{"compound": "SnSTe", "space_group": "F-43m, cubic", "method": "GGA-PBEsol", "mass per unit volume [g/cc]": 5.514, "avg. NN distance rNN [Å]": 2.713, "a-axis lattice constant [Å]": 11.03, "average distance from the Sn site to its 3 nearest neighbors [Å]": 2.588}
{"compound": "selenium (Se)", "space_group": "C2/m, monoclinic", "system": "1 GPa", "method": "GGA-PBE", "remark": "doubtful", "mean density of states in a window of roughly ±0.2 eV centred on EF [states/eV per atom]": 0.184}
{"compound": "B2 cesium chloride", "system": "under biaxial strain of +0.5% in the (111) plane", "method": "PW91", "strain energy [meV/atom]": -0.065, "mean in-plane stress σ∥ (positive = tensile) [GPa]": 0.111}
{"compound": "magnesium zinc oxide (MgZn3O4)", "space_group": "P3m1, trigonal", "method": "MACE-MPA-0 (machine-learned potential)", "remark": "without LO-TO splitting", "highest-frequency Γ mode without LO–TO splitting [cm⁻¹]": 544}
{"compound": "Cd2ZnF6", "space_group": "P-3m1", "method": "GGA-PBEsol", "remark": "without LO-TO splitting", "highest-frequency Γ mode without LO–TO splitting [cm⁻¹]": 384}
{"compound": "Cs2AuPI6", "space_group": "P4/mmm, tetragonal", "method": "MACE-MPA-0 (machine-learned potential)", "compression modulus [GPa]": 17}
{"compound": "lithium tantalum oxide (LiTa2O5)", "space_group": "Pnma, orthorhombic", "method": "GGA-PBEsol", "V/N [Å^3/atom]": 12.5}
{"compound": "SbAuS3", "space_group": "C2/c, monoclinic", "method": "r²SCAN", "formation energy per atom [eV/atom]": -0.05}
{"compound": "Cr4HfVC4", "space_group": "C2/m", "method": "LDA", "remark": "doubtful: it includes the strain energy of another functional's geometry", "formation energy per atom [eV/atom]": -0.19}
{"compound": "rutile-type zirconium oxide", "experiment": "ZrO2 (phase not stated): band gap 5.8 eV", "method": "HSE06@PBE", "calculated band-gap energy [eV]": 5.61}
{"compound": "Sc3AlN4", "space_group": "Pmmm", "system": "-0.75% biaxial strain in the (100) plane", "method": "r²SCAN", "strain energy [meV/atom]": 2.165, "mean in-plane stress σ∥ (positive = tensile) [GPa]": -4.004}
{"compound": "YCo4Ni", "space_group": "P-6m2", "system": "+2.25% shear strain between [11-20] and [0001]", "method": "GGA-PBE", "calculated band-gap energy [eV]": 0.00}
{"compound": "lanthanum platinum bismuthide (LaPtBi)", "space_group": "F-43m, cubic", "system": "using the LuPtBi cell parameters", "method": "GGA-PBE", "compression modulus [GPa]": 137}
{"compound": "Fe3Pd intermetallic", "space_group": "Pm-3m, cubic", "method": "MS2", "remark": "not the ground state", "mean density of states in a window of roughly ±0.2 eV centred on EF [states/eV per atom]": 0.954, "average Fermi velocity [10⁵ m/s]": 3.403, "spin polarisation near the Fermi level [%]": -63.56, "largest atomic spin magnetic moment [μ_B]": 2.671}
{"compound": "RuCo intermetallic", "space_group": "P3m1, trigonal", "method": "GGA-PBEsol", "a-axis lattice constant [Å]": 2.614, "c lattice constant [Å]": 16.14, "mass per unit volume [g/cc]": 11.13, "avg. NN distance rNN [Å]": 2.497, "distance from cobalt to the closest atom in its first coordination shell [Å]": 2.424, "first-shell Co bond distance (max.) [Å]": 2.614}
{"compound": "Na3GaF6", "space_group": "Fm-3m", "method": "r²SCAN", "V/N [Å^3/atom]": 12.9}
{"compound": "SnSi4Ge5", "space_group": "I-4m2, tetragonal", "system": "under biaxial strain of -1.2% in the (001) plane", "method": "GFN1-xTB (tight binding)", "V/N [Å^3/atom]": 23.7}
{"compound": "W3GeSi5", "space_group": "Imm2, orthorhombic", "method": "GGA-PBE", "formation energy per atom [eV/atom]": -0.26}
{"compound": "Pd", "space_group": "Fm-3m", "experiment": "C44 71.7 GPa (at room temperature, on a single crystal), Poisson's ratio 0.38 (polycrystalline average), longitudinal speed of sound 4372 m/s (polycrystal, 293 K), transverse speed of sound 1900 m/s (fcc), Debye temperature 274 K (compiled low-temperature limit)", "method": "GGA-PBEsol", "C44 [GPa]": 77.24, "Hill-averaged Poisson ratio": 0.379, "longitudinal wave speed cL in a polycrystal [km/s]": 4.769, "transverse wave speed cT in a polycrystalline solid [km/s]": 2.103, "Debye temperature from elastic wave velocities [K]": 289.7}
{"compound": "BaAlSiH", "space_group": "P3m1, trigonal", "system": "under biaxial strain of +0.5% in the (0001) plane", "method": "GGA-PBE", "electron effective mass [m₀]": 0.28}
{"compound": "In2Ga2N3Sb", "space_group": "Amm2, orthorhombic", "method": "LDA", "mean density of states in a window of roughly ±0.2 eV centred on EF [states/eV per atom]": 0.192}
{"compound": "BaSrSnTiO6", "space_group": "Pmm2", "method": "GGA-PBE", "electron effective mass [m₀]": 0.56}
{"compound": "Al4As3Sb", "space_group": "Amm2, orthorhombic", "method": "GGA-PBE", "frequency of the lowest Γ-point optical mode (negative values denote imaginary frequencies) [cm⁻¹]": 56.90}
{"compound": "D019 Mg3Cd", "method": "GGA-PBE", "V/N [Å^3/atom]": 21.8}